With DFT (r2SCAN), we obtain for Al$_{15}$Er$_4$Y (#166) a G of 66.7 GPa, a Young modulus of 158 GPa, a Poisson's ratio ν of 0.18, a theoretical density of 5.13 g/cc, a bulk modulus −V(∂P/∂V) of 82.4 GPa and a Ranganathan–Ostoja-Starzewski anisotropy index of 0.12.
Calculations on Ga$_5$Y$_3$ (#62) with DFT (r2SCAN) yield a G of 40.0 GPa, a Young modulus of 102 GPa, a Poisson's ratio ν of 0.28, a theoretical density of 6.06 g/cc, a bulk modulus −V(∂P/∂V) of 76.8 GPa and a Ranganathan–Ostoja-Starzewski anisotropy index of 0.43.
Calculations on B$_2$TiV (#38) with DFT (r2SCAN) yield a G of 215 GPa, a Young modulus of 500 GPa, a Poisson's ratio ν of 0.16, a theoretical density of 5.14 g/cc, a bulk modulus −V(∂P/∂V) of 247 GPa and a Ranganathan–Ostoja-Starzewski anisotropy index of 0.09.
Calculations on Hf$_3$MnRu$_2$ (#123) with DFT (r2SCAN) yield a G of 94.8 GPa, a Young modulus of 237 GPa, a Poisson's ratio ν of 0.25, a theoretical density of 13 g/cc, a bulk modulus −V(∂P/∂V) of 159 GPa and a Ranganathan–Ostoja-Starzewski anisotropy index of 0.16.
Calculations on CaO$_{11}$Si$_4$V (#33) with r²SCAN+U yield a G of 23.7 GPa, a Young modulus of 59.9 GPa, a Poisson's ratio ν of 0.27, a theoretical density of 2.42 g/cc, a bulk modulus −V(∂P/∂V) of 32.6 GPa and a Ranganathan–Ostoja-Starzewski anisotropy index of 2.5.
With DFT (r2SCAN), we obtain for Cr$_3$NiV$_4$ (#47) a G of 78.9 GPa, a Young modulus of 200 GPa, a Poisson's ratio ν of 0.27, a theoretical density of 6.89 g/cc, a bulk modulus −V(∂P/∂V) of 146 GPa and a Ranganathan–Ostoja-Starzewski anisotropy index of 0.14.
With DFT (r2SCAN), we obtain for Pr$_2$(C$_2$O$_4$)(HPO$_3$)$_2$·4H$_2$O (#2) a G of 18.9 GPa, a Young modulus of 48.6 GPa, a Poisson's ratio ν of 0.29, a theoretical density of 2.94 g/cc, a bulk modulus −V(∂P/∂V) of 30.4 GPa and a Ranganathan–Ostoja-Starzewski anisotropy index of 2.8.
With r²SCAN+rVV10, we obtain for Cd$_4$MgTe$_5$ (#119) a G of 13.5 GPa, a Young modulus of 36.5 GPa, a Poisson's ratio ν of 0.35, a theoretical density of 5.37 g/cc, a bulk modulus −V(∂P/∂V) of 41.5 GPa and a Ranganathan–Ostoja-Starzewski anisotropy index of 1.0.
Calculations on α-eucryptite (AlLiO$_4$Si) (#146) with DFT (r2SCAN) yield a G of 50.7 GPa, a Young modulus of 130 GPa, a Poisson's ratio ν of 0.28, a theoretical density of 2.67 g/cc, a bulk modulus −V(∂P/∂V) of 98.6 GPa and a Ranganathan–Ostoja-Starzewski anisotropy index of 0.31. Experiment gives AlLiO4Si (low eucryptite, trigonal) a density of 2.67 g/cm³ (293 K).
Calculations on LaAgTe2 (P21/c) with r²SCAN+rVV10 yield a G of 22.0 GPa, a Young modulus of 57.1 GPa, a Poisson's ratio ν of 0.30, a theoretical density of 7.01 g/cc, a bulk modulus −V(∂P/∂V) of 45.0 GPa and a Ranganathan–Ostoja-Starzewski anisotropy index of 0.58.
With r²SCAN+rVV10, we obtain for chalcostibite copper antimony disulfide a G of 30.8 GPa, a Young modulus of 78.1 GPa, a Poisson's ratio ν of 0.27, a theoretical density of 5.04 g/cc, a bulk modulus −V(∂P/∂V) of 55.1 GPa and a Ranganathan–Ostoja-Starzewski anisotropy index of 0.22. Measurements on it find a density of 5.011 g/cm³ (chalcostibite, calculated from X-ray cell) and a bulk modulus of 49 GPa (single crystal, synchrotron single-crystal XRD in neon).
Calculations on Ag2Au6Zn3 (C2/m) with DFT (r2SCAN) yield a G of 21.7 GPa, a Young modulus of 61.7 GPa, a Poisson's ratio ν of 0.42, a theoretical density of 14.6 g/cc, a bulk modulus −V(∂P/∂V) of 130 GPa and a Ranganathan–Ostoja-Starzewski anisotropy index of 8.4.